DFT-r2SCAN gives SrCaHfTiO6 (F-43m) an average electron effective mass of 0.66 m₀. SevenNet-0 (machine-learned potential) gives Gd3CeO4 (Amm2) a Voigt–Reuss–Hill shear modulus of 19.96 GPa and an isotropic Young's modulus in the Voigt–Reuss–Hill (VRH) scheme of 56.09 GPa. PW91 gives ordered Ge0.75Si0.25 (R3m) (under biaxial strain of -3% in the (10-10) plane) (remark: without LO-TO splitting) a highest phonon wavenumber at q = 0 (without LO–TO splitting) of 403 1/cm. DFT-PBEsol gives RuNiSi4 (P4/mmm) (under biaxial strain of +1.5% in the (110) plane) a DOS near E_F (about ±0.2 eV) of 0.352 states/eV per atom. SevenNet-l3i5 (machine-learned potential) predicts that Sn2ZrTiO6 (Pmm2) has a cell volume per atom of 14.1 A^3/atom. HSE03 gives CsRbHfI6 (F-43m) a calculated VBM–CBM gap of 2.74 eV. DFT-PBE gives BaCaMgTeO6 (F-43m) a formation enthalpy of -2.22 eV atom⁻¹. HSE06@PBE predicts that LiPO2H2 (C2/m) has a calculated VBM–CBM gap of 6.74 eV. DFT-PBE gives In3Al4As3Sb4 (R3m) a cell volume per atom of 29.8 A^3/atom. DFT-PBE gives rock-salt TiN (Fm-3m) a cell volume per atom of 9.7 A^3/atom. In experiments on TiN (Fm-3m), the volume is 9.51 Å³/atom (diffraction). DFT-PBEsol gives BaMoP2O8 (P-3m1) a ρ_calc of 4.040 g/cm3, an average nearest-neighbour interatomic distance of 1.686 Å, a unit-cell edge length a of 5.209 Å, a unit cell dimension c of 7.404 Å and an average distance from the Mo site to its 6 nearest neighbors of 1.987 Å. PBE+D3(BJ) predicts that As4O3S3 (C2) has a lowest zone-center optical phonon frequency (negative if imaginary) of 33.58 1/cm.